| Formula | Symmetry | Case | Functional | Result | observed |
|---|---|---|---|---|---|
| Na2MnCl4 | Pbam | FM spin arrangement | GGA-PBE | total magnetic moment per atom 0.71 μ_B/atom | - |
| ordered Sn0.25Ge0.25Si0.5O2 | Imm2 | - | r²SCAN | effective mass of electrons 0.33 mₑ | - |
| Zr3Si3N8 | R3 | - | r²SCAN | calculated minimum direct band gap 2.857 eV | - |
| Pb2HfSnO6 | Pmm2 | ε_[100] = -0.8%, uniaxial | GGA-PBEsol | direction-averaged hole mass m_h (harmonic mean) 0.626 mₑ; E_strain 0.694 meV/atom; applied uniaxial stress (σ > 0 for tension) -1.819 GPa | - |
| marcasite-type RuSb2 | - | (001)-plane biaxial strain: +2% | GGA-PBEsol | calculated band-gap energy 0.00 eV | unstrained RuSb2 (orthorhombic marcasite-type, Pnnm): band gap = 0.29 eV (single crystal, electrical resistivity) |
| Ba2Sc4ZrNbO12 | Pm | - | GGA-PBEsol | D_calc 5.525 g/cm^3; average nearest-neighbor distance ⟨d_NN⟩ 2.130 angstrom; unit-cell parameter a 5.389 angstrom; lattice constant b 8.147 angstrom; c-axis lattice parameter 5.685 angstrom; conventional-cell β 90.15 deg | - |
| Ga4Br7 | R-3m | - | GGA-PBEsol | E_f -0.79 eV per atom | - |
| Th2Au | I4/mcm | - | GGA-PBEsol | lowest zone-center optical phonon frequency (negative if imaginary) 42.55 cm-1 | - |